compound & symmetry & expt. & functional & result \\
\hline
orthorhombic silver aluminate & - & band gap 2.83 eV & HSE06 hybrid DFT & calculated energy band gap 2.39 eV \\
Zr4W3 & #191 & - & r2SCAN meta-GGA & spectral extent of optical hyperbolicity 0.00 eV; average interband contribution to Im(ε) in the 800–2500 nm range 48 \\
Sr2CuO2ICl & I4mm & - & HSE06 hybrid DFT & calculated energy band gap 2.68 eV \\
chromium sesquisulfide & #163 & - & r2SCAN meta-GGA & elastic stiffness C11 151 GPa; elastic stiffness C12 39.2 GPa; elastic stiffness C13 41.7 GPa; elastic stiffness C33 123 GPa; elastic stiffness C44 60.6 GPa; elastic stiffness C15 5.4 GPa \\
Ca2Rh4PdSb3 & #115 & - & r2SCAN meta-GGA & mean Bader atomic volume of calcium 14.0 Å3; mean Bader atomic volume of rhodium 21.5 Å3; mean Bader atomic volume of palladium 19.4 Å3; mean Bader atomic volume of antimony 23.1 Å3 \\
Na2PaNpN4 & P2/m & - & HSE06 hybrid DFT & calculated energy band gap 2.29 eV \\
ZnMnCl6 & #162 & - & r2SCAN+U+rVV10 & avg. Bader charge (Zn) 1.22 e; avg. Bader charge (Mn) 1.65 e; avg. Bader charge (Cl) -0.48 e \\
bismuth & #62 & - & r2SCAN+rVV10 & Fermi-level density of states 0.27 per eV per atom \\